Calculated properties

Task: estimate the SCAN result for Bi substituting for Sn in cotunnite-type SnCl2 in Pnma (25% Bi).
Answer: calculated max. energy gap near E_F 2.086 eV and calculated electronic gap between occupied and empty levels 0.000 eV
In experiments on undoped SnCl2 (Pnma), the band gap is 3.9 eV.

Task: estimate the HSE06 result for the point defect Si_P (site 2 of 3) in Cu₄P₃Se₄ in No. 2 (substitution level 1/12).
Answer: calculated max. energy gap near E_F 1.600 eV and calculated electronic gap between occupied and empty levels 0.000 eV

Task: estimate the HSE06+D3(BJ) result for As substituting for S (site 6 of 8) in Hf5S8Se2 in P3m1 (1 in 24).
Answer: calculated max. energy gap near E_F 0.606 eV and calculated electronic gap between occupied and empty levels 0.000 eV
As measured, undoped HfS1.6Se0.4 (alloy, P-3m1) has a band gap of 1.73 eV (300 K, optical absorption edge).

Q: What does AM05 give for Rb₂K₂HgP₂ in No. 166?
A: The calculated max. energy gap near E_F is 0.894 eV and the calculated electronic gap between occupied and empty levels is 0.894 eV.

Task: estimate the M05-2X result for CsSrCl₃ in No. 127.
Answer: calculated max. energy gap near E_F 8.914 eV and calculated electronic gap between occupied and empty levels 8.914 eV

Task: estimate the PBEsol result for the point defect O_N (site 5 of 7) in Sc₄InGa₂N₇ in No. 107 (O doping level: 7.14%).
Answer: calculated max. energy gap near E_F 0.491 eV and calculated electronic gap between occupied and empty levels 0.000 eV

Task: estimate the HSE06 result for P substituting for Se (site 2 of 2) in Ba5SSe4 in Immm (1 in 20) (remark: doubtful).
Answer: calculated max. energy gap near E_F 1.317 eV

Task: estimate the r2SCAN+rVV10 result for the neutral point defect Pb_S in Cs₂Pb₂STe₂ in No. 12 (supercell of 28 atoms) (remark: doubtful: it relaxed to a cell whose proportions differ from the given one's by over 8%).
Answer: calculated max. energy gap near E_F 0.354 eV and calculated electronic gap between occupied and empty levels 0.354 eV